Computed values

* CdAg [P4/nmm]: HSE (remark: doubtful: it includes the strain energy of another functional's geometry) heat of formation -0.1 eV per atom; vs experiment: CdAg (Pm-3m): formation enthalpy = -10.9 kJ/mol (298 K)
* tetragonal Sn2La4Ca2PN [I4/mmm]: MS0 V/N 29 A^3/atom
* tetragonal Mg4CsP2As [P4/mmm]: GGA-PBEsol softest optical mode frequency at q = 0 (negative if unstable) 36.14 1/cm
* monoclinic AuCuTlRbI4 [C2]: r2SCAN+D3(BJ) heat of formation -0.8 eV per atom
* tetragonal ZnCu2Sc3 [P4/mmm], +0.5% strain applied along the [110] axis: r²SCAN softest optical mode frequency at q = 0 (negative if unstable) 102.9 1/cm
* monoclinic K3RbN4F2 [Cm], at 5 gigapascals: r²SCAN longest Rb bond length in the first coordination shell 3.013 Å, volume strain εV -12.84 %
* cubic AlRu2Ta [Fm-3m], lattice fixed to that of TaCo2Al: GGA-PBEsol (remark: without LO-TO splitting) highest optical phonon frequency at Γ 375 1/cm
* trigonal Zn4Cd2Se3Te3 [P3m1]: HSE theoretical Eg (direct) 0.947 eV
* orthorhombic RuNbZr2N4 [Pmm2]: DFT-LDA density of states within about 0.2 eV of the Fermi energy 0.616 states/eV per atom
* WSiO4 [I41md]: r²SCAN heat of formation -2.3 eV per atom
* monoclinic Ru2CaS4O2 [C2]: PBEsol+DMFT largest persistent d-electron local moment in the paramagnet 0.294 Bohr magnetons, largest instantaneous d-shell magnetic moment 1.597 Bohr magnetons, mass enhancement m*/m 1.224
* Ti2N [Pnnm], on the lattice of Zr2N: HSE theoretical band gap 0.0 eV
* rhombohedral GaZn3ScO6 [R3m]: GGA-PBEsol (remark: doubtful) lattice thermal conductivity κL along c at room temperature 8.445 W m⁻¹ K⁻¹
* orthorhombic InZn4La [Cmmm]: GGA-PBEsol density of states within about 0.2 eV of the Fermi energy 0.339 states/eV per atom, isotropic shear modulus μ (Hill approximation) 42.11 GPa, VRH Young's modulus 107.0 GPa, unscreened plasma energy averaged over polarisation directions 4.335 eV, bulk resistivity × MFP, directional mean 18.57 10⁻¹⁶ Ω m², Poisson's ratio (Voigt–Reuss–Hill average) 0.271
* monoclinic Al2Si2O7 [C2/m]: vdW-DF-cx harmonic mean of the directional hole effective masses 2.173 mₑ
* ZrPt2 [Immm], on the lattice of NbPt2: HSE (remark: without LO-TO splitting) highest optical phonon frequency at Γ 212 1/cm
* monoclinic YN2 [C2/c], lattice fixed to that of LaN2: BLYP density of states within about 0.2 eV of the Fermi energy 0.561 states/eV per atom
* tetragonal Cd5OTe4 [I-4m2]: r2SCAN+D3(BJ) theoretical band gap 0.9 eV
* AgAl2O3Cl [Cm]: r²SCAN conduction-band effective mass 0.41 mₑ
* Ca3AuN [Pm-3m], +2.4% uniaxial strain along [001], other dimensions held: HSE (remark: without LO-TO splitting) highest optical phonon frequency at Γ 327 1/cm
* tetragonal GaMnSi [I4/mmm]: DFT-LDA density of states within about 0.2 eV of the Fermi energy 0.635 states/eV per atom
* trigonal Al8CuRuW2 [P312]: GGA-PBEsol C33 256.2 GPa, C44 79.34 GPa, Poisson's ratio (Voigt–Reuss–Hill average) 0.382
* GeSc4STe6 [P-3m1]: r2SCAN+rVV10 a 4.054 Å, unit cell dimension c 23.46 Å, density 5.223 g/cm^3, average distance from each atom to its closest neighbor 2.847 Å
* ZnAs [Pbca]: GGA-PBEsol softest optical mode frequency at q = 0 (negative if unstable) 50.51 1/cm, lattice thermal conductivity at room temperature, averaged over x, y and z 2.863 W m⁻¹ K⁻¹, lattice thermal conductivity (κxx + κyy + κzz)/3 at room temperature with one isotope per element 2.875 W m⁻¹ K⁻¹; vs experiment: thermal conductivity = 2 W/(m K) (295 K, total conductivity measured at 2-400 K)